[vdW-DF-C09] Fe2CoNi(110) slab in P4/mmm, No. 123, 6.8 Å film: magnetic moment = 1.77 μ_B/atom
[PBEsol+D3(BJ)] GaSb (gallium(III) antimonide), (110) surface plane, 8.6 Å film (remark: doubtful: it includes the strain energy of another functional's geometry): specific surface energy = 0.82 J/m²
[LDA] Cd2ZnSeTe2(010) slab in Imm2, No. 44, 8.7 Å film: specific surface energy = 0.39 J/m²
[PBE] SnGe2O6 in C2, No. 5 (remark: doubtful): mh* (harmonic average over directions) = 5.035 m_e
[PBE] MnNiP in Pnma, (010) surface, 3.4 Å film: average nearest-neighbor distance = 2.290 Å, separation of the film's two opposite outermost atomic planes = 1.989 Å, shortest interatomic distance = 2.258 Å
[HSE03] BiCuSeO in P4/nmm, No. 129, neutral V_O, 32-atom cell: calculated largest energy gap near the Fermi level = 1.018 eV, calculated HOMO-LUMO energy gap ΔEHL = 1.018 eV; vs experiment: undoped BiCuSeO (tetragonal ZrCuSiAs type, P4/nmm): band gap = 0.8 eV (powder, 300 K, UV-Vis diffuse reflectance)
[PBE] GeSi4C in Imm2, (010) surface, 7.3 Å film (remark: doubtful: it includes the strain energy of another functional's geometry): specific surface energy = 1.23 J/m²
[HSE06@PBE] ZrSSe in P3m1, No. 156, two-dimensional crystal, 2 layers (remark: doubtful): E_vac − E_CBM = 4.86 eV
[r2SCAN] LaYO3 (lanthanum yttriate) in R32, No. 155, (10-10) surface plane, 6.9 Å film: E_vac − E_CBM = 1.34 eV
[PBE+D3(BJ)] orthorhombic tridymite (SiO2) in C2221, (110) surface, 4.4 Å film: E_vac − E_VBM = 8.35 eV; vs experiment: SiO2 (amorphous): ionisation energy = 9.4 eV
[PBE] ScPdZnAl in F-43m, No. 216: bulk modulus B = 109 GPa
[PBEsol] GeHfO4(010) slab in P21/m, No. 11, 3.9 Å film: average nearest-neighbor distance = 1.811 Å, separation of the film's two opposite outermost atomic planes = 2.404 Å, shortest interatomic distance = 1.730 Å
[PBE] WIr3O8 in Cmmm, No. 65, P_O (site 1 of 3), 1 in 16: density of electronic states g(E) within roughly 0.4 eV on either side of the Fermi level = 0.402 states/eV per atom
[PBEsol] rutile vanadium(IV) oxide(001) slab, 7.0 Å film: density of electronic states g(E) within roughly 0.2 eV on either side of the Fermi level = 0.473 states/eV per atom, spin polarisation of the electronic states near the Fermi level = 81.02 %, highest spin magnetic moment among all atomic sites = 0.913 μ_B
[r2SCAN] Pd2SiGe in P21, (001) surface, 5.4 Å film (remark: doubtful: it includes the strain energy of another functional's geometry): specific surface energy = 0.75 J/m²
[r2SCAN+D3(BJ)] MoSSe in P-3m1, No. 164, two-dimensional crystal, 5 layers: calculated E_gap = 0.32 eV; vs experiment: MoSSe (P3m1): optical gap = 1.78 eV (film, 1 layer, 0 K, photoluminescence of the neutral exciton)
[PBEsol] Ga3As2Sb(11-20) slab in P3m1, No. 156, 4.1 Å film: specific surface energy = 0.49 J/m²
[GLLB-SC] ZrO2 (zirconium oxide), thin (100)-oriented layer, about 9 Å thick, with Ti for the outermost Zr: calculated smallest direct gap = 3.441 eV
[PBEsol] TiNbO4 in Cmmm: formation energy from the elements = -2.86 eV atom⁻¹
[PBE] D019 Ti3Sn in P63/mmc, (0001) surface, 7.1 Å film: specific surface energy = 1.62 J/m²
[RPBE] ZnSnN2 in P3m1, (11-20) surface, 5.1 Å film (remark: doubtful: it includes the strain energy of another functional's geometry): specific surface energy = 1.16 J/m²
[HSE06@PBE] In2SeS in R3m, No. 160: calculated E_gap = 0.97 eV
[LDA] 3C-SiC in F-43m: longitudinal wave velocity of the polycrystalline aggregate = 12.13 km/s, speed of sound (shear waves, polycrystal) = 7.621 km/s, ΘD (elastic) = 1151 K; vs experiment: longitudinal speed of sound = 11.2 km/s (cubic), Debye temperature = 1200 K (3C, quoted as acoustic-phonon Debye temperature, approximate); SiC (phase not stated): transverse speed of sound = 7640 m/s (ceramic, density 3.1 g/cm3, acoustic microscopy pulse echo)
[SevenNet-0 (machine-learned potential)] SnPtS2Se2 in P3m1, neutral O interstitial, 24-atom cell, from the pure elements (remark: doubtful: it includes the strain energy of another functional's geometry): ΔEf = -0.83 eV
[PET-MAD-S 1.6 (machine-learned potential)] GaAlS3 in Cm, No. 8 (remark: without LO-TO splitting): ω_max(Γ) = 484 cm⁻¹
[AM05] Fe6Ga2C in P4/mmm: density of electronic states g(E) within roughly 0.4 eV on either side of the Fermi level = 0.867 states/eV per atom, spin polarisation of the electronic states near the Fermi level = -44.47 %, highest spin magnetic moment among all atomic sites = 1.960 μ_B
[LDA] pseudobrookite-type trititanium pentaoxide: formation energy from the elements = -3.34 eV atom⁻¹; vs experiment: Ti3O5 (C2/m): formation enthalpy = -2461 kJ/mol, or -3.188 eV/atom
[PET-MAD-S 1.6 (machine-learned potential)] Ga4Al2SbP2N3 in Pm, No. 6: bulk modulus B = 97 GPa
[PBEsol] RuCo5(100) slab in C2/m, No. 12, 6.1 Å film: specific surface energy = 2.65 J/m²
[SCAN] Sn3Si3Ge2 in Cm: formation energy from the elements = 0.21 eV atom⁻¹
[PET-OMat-S (machine-learned potential)] Sc2AlN3 in P-3m1: cell volume per atom = 10.5 Å3/atom
[LDA] YCuTe2(11-20) slab in P3m1, No. 156, 6.4 Å film: E_vac − E_CBM = 4.06 eV